Computed values

## CeFe4B4 (P42/n)
DFT-PBE results
formation enthalpy: -0.5 eV atom⁻¹

## Y2PbB2 (P-6m2)
DFT (r2SCAN) results
V/N: 18 Å³ per atom

## KPbCl5 (R32)
r2SCAN+rVV10 results
density: 3.54 g cm⁻³
energy above the convex hull of competing phases: 69 meV per atom
cohesive energy (E_coh): 2.81 eV atom⁻¹

## NaFeP (P4/nmm)
DFT (r2SCAN) results
formation enthalpy: -0.5 eV atom⁻¹

## Sm3Hg5 (Cmcm)
DFT (r2SCAN) results
remark: 4f moments left out
magnetization M: 0.0 μB/atom

## Cs2Cr2Cl5F (Cc)
r2SCAN+U+rVV10 results
density: 3.70 g cm⁻³
energy above the convex hull of competing phases: 24 meV per atom

## RbSnSb (Imm2)
HSEsol results
calculated energy gap: 0.6 eV

## BaBeSiO4 (Cm)
DFT (r2SCAN) results
G-modulus: 33 GPa
Young's modulus: 89 GPa

## CdAl2SeS3 (P1)
DD-r2SCANH with spin-orbit coupling results
lowest direct band-to-band transition energy minus band gap in DD-r2SCANH: 0.07 eV

## Ca2EuSbO6 (R3)
DFT (r2SCAN) results
V/N: 14 Å³ per atom

## dolerophanite (Cu2O(SO4))
r2SCAN+rVV10 results
V/N: 12 Å³ per atom
lab value: volume 11.94 Å³/atom (diffraction)

## Hg2AsF6 (P21/c)
DFT (r2SCAN) results
magnetization M: 0.0 μB/atom

## Pt2P (Fm-3m)
DFT-PBE results
magnetization M: 0.0 μB/atom

## Hg3S2Cl2 (C2/m)
DFT (r2SCAN) results
formation enthalpy: -0.5 eV atom⁻¹

## SrZnOSe (R3m)
r2SCAN+rVV10 results
V/N: 21 Å³ per atom

## Tl2YCuTe3 (P63/mmc)
r2SCAN+rVV10 results
V/N: 31 Å³ per atom